How well do first-principles methods describe CsTe2O6 (R-3m)?

Volume
- calculated, PBE: 16.39 Å³/atom
- calculated, r2SCAN: 15.78 Å³/atom
- calculated, r2SCAN+D4: 15.67 Å³/atom
- calculated, PBEsol: 15.85 Å³/atom
- calculated, HSE06: 15.7 Å³/atom
- expt.: 15.55 Å³/atom (298 K, diffraction)
- expt.: 15.51 Å³/atom (110 K, diffraction)

Lattice constant c
- calculated, PBE: 18.52 Å
- calculated, r2SCAN: 18.37 Å
- calculated, PBEsol: 18.32 Å
- expt.: 18.3 Å (298 K, diffraction)

Band gap
- calculated, PBE: 0.39 eV
- calculated, HSE06 with spin-orbit coupling: 1.59 eV
- calculated, QSGW with the vertex: 2.17 eV
- calculated, r2SCAN+D3(BJ): 0.59 eV
- calculated, r2SCAN: 0.96 eV
- calculated, LDA: 0.35 eV
- calculated, AM05: 0.43 eV
- calculated, GW (G₀W₀@r2SCAN): 1.67 eV
- calculated, rSCAN: 0.56 eV
- calculated, r2SCAN+D4: 1.00 eV
- calculated, HSE06: 1.53 eV
- calculated, DD-r2SCANH with spin-orbit coupling: 1.82 eV
- calculated, PBEsol: 0.44 eV
- expt.: 1.36 eV (powder, diffuse reflectance)